Calculated properties

With CHGNet 0.3.0+D3(BJ) (machine-learned potential), we obtain for monoclinic lithium fluorosulfonate [C2/m] an atomic volume of 12 Å3/atom. As measured, it has a volume of 13.50 Å³/atom (diffraction).
With PET-MAD-S 1.6+D3(BJ) (machine-learned potential), we obtain for rhombohedral Ga1 In1 O3 [R32] an atomic volume of 11 Å3/atom. In the lab, Ga1 In1 O3 (P63/mmc) shows a volume of 11.42 Å³/atom (diffraction).
Calculations on rhombohedral Al1 Ga2 In1 Sb4 [R3m] with rVV10 yield an atomic volume of 32 Å3/atom.
Calculations on half-Heusler LiZnAs [F-43m] (-2% uniaxial strain along [110]) with WC yield an atomic volume of 17 Å3/atom.
Calculations on tetragonal Pd2 Sc1 Zn1 [P4/mmm] with PET-OMat-S (machine-learned potential) yield an atomic volume of 16 Å3/atom.
Calculations on trigonal Cd1 Na2 S1 Te1 [P3m1] with SOGGA yield an atomic volume of 25 Å3/atom.
Calculations on CsMgZnBO3Br2 [R3] with r²SCAN yield an atomic volume of 25 Å3/atom.
Calculations on TaWMo2N4 [P-3m1] with r²SCAN yield an atomic volume of 10 Å3/atom.